First-principles data

With WC, we obtain for trigonal HfTi4Se10 (P-3m1) a density of states within about 0.4 eV of the Fermi energy of 0.292 states/eV per atom. With GGA-PBEsol, we obtain for hexagonal HfN (P6_3/mmc) ((0001)-plane biaxial strain: -1.5%) an E(ε) − E(0) of 11.15 meV per atom and an average of the two in-plane principal stresses (tension taken as positive) of -10.02 GPa. Calculations on tetragonal NaSr2LaTi4O12 (P-42m) ((001)-plane biaxial strain: -0.8%) with revPBE+U yield a mean atomic volume of 12.2 Å³ per atom. Calculations on In5Ga2P4As3 (R3m) with GGA-PBE yield a mean atomic volume of 26.2 Å³ per atom. Calculations on scacchite (MnCl2) with HSE (remark: not the ground state) yield a net magnetization of 1.67 Bohr magnetons per atom. Calculations on trigonal Ga4Se3S (P3m1) ([11-20], [0001] shear strain component = +2.4%) with HSE06@PBE yield a calculated direct gap Eg,dir of 1.742 eV. Measurements on Li2GeTeO6 (R3) find a band gap of 4.65 eV (powder, diffuse reflectance). With HSE, we obtain for rhombohedral Li2GeTeO6 (R3) a calculated direct gap Eg,dir of 3.225 eV. Calculations on cubic Pb2HfTiO6 (Fm-3m) with GGA-PBEsol yield a hole conductivity effective mass (directional harmonic mean) of 0.433 m0, a GH of 75.38 GPa, an E_Hill of 199.2 GPa, an elastic tensor component C11 of 333.2 GPa and an elastic tensor component C12 of 112.0 GPa.